Computed values

When unstrained LiTaO3 (R3c) is measured, the volume is 10.56 Å³/atom (diffraction). ferroelectric LiTaO3 in R3c (-0.8% biaxial strain in the (10-10) plane) was studied in PBEsol, where its V/N equals 10 A^3/atom. In the lab, unstrained MnNi3 (Pm-3m) shows an ordered moment of 3.2 μB (for Mn, ordered alloy). L12 MnNi3 in Pm-3m (-1.6% biaxial strain in the (001) plane) was studied in optB88-vdW, where its density of states within about 0.2 eV of the Fermi energy equals 1.110 states/eV per atom, its avg. Fermi velocity v_F equals 2.402 10⁵ m/s, its spin polarization near the Fermi level equals 6.59 %, its maximum local spin moment equals 3.128 Bohr magnetons, its energy difference ΔE with respect to the unstrained lattice equals 4.478 meV atom⁻¹ and its mean in-plane stress σ_∥ (positive = tensile) equals -4.213 GPa. tetragonal La₆Sn₃O₂ in I4/mmm, No. 139 was studied in PBEsol, where its lowest q = 0 optical phonon frequency ν_opt (minus sign if imaginary) equals 39.91 cm⁻¹. Within LDA, rhombohedral BaPdCuAl in R3m, No. 160 is found to have a density of states within about 0.2 eV of the Fermi energy of 0.595 states/eV per atom and an avg. Fermi velocity v_F of 4.988 10⁵ m/s. Within HSE06, cubic Hf₂FeCu in Fm3̄m, No. 225 is found to have a density of states within about 0.2 eV of the Fermi energy of 0.590 states/eV per atom, a spin polarization near the Fermi level of -16.91 %, a modulus of rigidity (Hill average) of 37.19 GPa, an E_VRH of 101.3 GPa, an elastic modulus C11 of 179.0 GPa and an elastic modulus C12 of 94.16 GPa. AsSeBr in R3m was studied in PET-OMat-S+D3(BJ) (machine-learned potential), where its modulus of rigidity (Hill average) equals 7.09 GPa, its E_VRH equals 18.77 GPa, its elastic modulus C11 equals 62.78 GPa, its elastic modulus C12 equals 18.07 GPa, its elastic modulus C13 equals 6.72 GPa and its elastic modulus C33 equals 14.47 GPa. Within HISS+SOC, tetragonal Ra₂SrHf₂O₇ in I4/mmm, No. 139 (same cell size and shape as Ba₂SrHf₂O₇) is found to have a calculated energy gap of 5.7 eV. Within r²SCAN+SOC, trigonal NiTeSe in P3m1, No. 156 is found to have a calculated energy gap of 0.0 eV. orthorhombic CoTe₂ (cobalt ditelluride) in Pnnm, No. 58 was studied in PBEsol, where its density of states within about 0.2 eV of the Fermi energy equals 0.852 states/eV per atom, its modulus of rigidity (Hill average) equals 49.92 GPa, its E_VRH equals 128.7 GPa, its VRH Poisson's ratio equals 0.289, its polycrystalline longitudinal sound velocity equals 4.503 km/s and its transverse wave speed c_T in a polycrystalline solid equals 2.453 km/s. tetragonal TaRhNi₂ in P4/mmm, No. 123 was studied in SevenNet-l3i5 (machine-learned potential) (remark: without LO-TO splitting), where its highest phonon wavenumber at q = 0 (without LO–TO splitting) equals 236 cm⁻¹. orthorhombic Sn₂CAs₄ in Aea2, No. 41 was studied in PET-OMat-S (machine-learned potential), where its formation energy per atom equals 0.4 eV atom⁻¹. Within PBEsol, monoclinic K₃BrCl₂F₆ in C2/m, No. 12 is found to have a theoretical density of 2.336 g/cm^3, a mean nearest-neighbor separation of 2.093 Å, a lattice parameter along the a axis of 7.497 Å, a b-axis length of 12.92 Å, a c-axis length of 5.786 Å and an interaxial angle β in the conventional cell of 104.2 deg.